InAl4BAs6 [P3m1]
functional: HSEsol+SOC
remark: doubtful: so small a gap may close between the k-points
calculated electronic band gap: 0.1 eV

HCoO2 [Cmc21]
functional: DFT-LDA
remark: doubtful: the gap is so narrow that the bands may be crossed or inverted
calculated electronic band gap: 0.1 eV

PbMg2CdZn2Se6 [Cm]
functional: evGW0@r2SCAN
calculated electronic band gap: 2.6 eV

Li7O2I3 [I4/mmm]
functional: HSE06 hybrid DFT
calculated electronic band gap: 5.4 eV

RhAl [Cmme]
functional: HSE06 hybrid DFT
calculated electronic band gap: 0.0 eV

HfZrTiSe4S2 [Cm]
functional: HSE06+D3(BJ)
calculated electronic band gap: 0.5 eV

In3Al2P4Sb [R3m]
functional: vdW-DF2
calculated electronic band gap: 0.0 eV

SmIr2Si2 [I4/mmm]
functional: HSEsol
calculated electronic band gap: 0.0 eV

NbZrTi2N4 [Pmm2]
functional: HSE06 hybrid DFT
calculated electronic band gap: 0.0 eV

Al3GaS4Te2 [Cm]
functional: GW (G0W0 from HSE06)
calculated electronic band gap: 3.7 eV

LiY2AuO2Te2 [P-4m2], +0.8% uniaxial strain along [100]
functional: HISS
calculated electronic band gap: 1.7 eV

lead(II) oxide [I4/m], under +3.6% shear between [100] and [001]
functional: r2SCAN+rVV10
calculated electronic band gap: 1.6 eV
experiment: unstrained PbO (tetragonal alpha-PbO, P4/nmm): band gap 1.9 eV (optical measurement)

CaCu4In [F-43m], +1.5% uniaxial deformation along [001]
functional: HSE06 hybrid DFT
calculated electronic band gap: 0.0 eV

pyrite-type cobalt phosphosulfide
functional: HSEsol
calculated electronic band gap: 2.1 eV
experiment: CoPS (pyrite-type derivative, tetragonal): band gap 0.4 eV (298 K)

Zn2SnSiO6 [R3]
functional: evGW0@r2SCAN
calculated electronic band gap: 4.9 eV

ZrAg5 [Cmmm], keeping the ZrPd5 lattice
functional: vdW-DF3-opt2
calculated electronic band gap: 0.0 eV

ScAg3As2O8 [C2/m]
functional: TASK
calculated electronic band gap: 2.3 eV

Ni5Al4Si [P4/mmm]
functional: r2SCAN meta-GGA
calculated electronic band gap: 0.0 eV

Mg2ZnO3 [Immm]
functional: HSE12s
calculated electronic band gap: 3.3 eV

NiHf [P21/m]
functional: HSE06 hybrid DFT
calculated electronic band gap: 0.0 eV

Sc2InGaN4 [Amm2], -3.6% uniaxial deformation along [100]
functional: HSE06 hybrid DFT
calculated electronic band gap: 2.4 eV

Lu2ZnSb [Amm2]
functional: HISS+SOC
calculated electronic band gap: 0.0 eV

In2Ga5P3As4 [R3m]
functional: r2SCAN+D4+SOC
calculated electronic band gap: 0.9 eV

Rb2LiYF6 [Fm-3m]
functional: r2SCAN meta-GGA
calculated electronic band gap: 8.1 eV

perovskite-type rubidium tantalate
functional: HISS+SOC
calculated electronic band gap: 4.0 eV

TiPtS2Te2 [P3m1]
functional: HSE06 hybrid DFT
calculated electronic band gap: 0.0 eV

AgSn2 [P63/mmc], on the lattice of AgIn2
functional: HSE06 hybrid DFT
calculated electronic band gap: 0.0 eV

AlBP2 [Pmn21], +2.25% strain along [100], no Poisson relaxation
functional: LC-ωPBE
calculated electronic band gap: 6.0 eV

CsKRb2Li4Te4 [I4mm]
functional: DD-PBE0
calculated electronic band gap: 3.7 eV

Ag2PbCdCl6 [R3]
functional: HSE06 hybrid DFT
calculated electronic band gap: 4.1 eV

strontium orthogermanate [P21/m], at 6 GPa
functional: vdW-DF3-opt1
calculated electronic band gap: 4.0 eV

B-V2O5 [C2/c], +3% shear strain between [001] and [010]
functional: HSE06 hybrid DFT
calculated electronic band gap: 2.6 eV
experiment: unstrained V2O5 (Pmmn): optical gap 2.31 eV (powder, diffuse reflectance)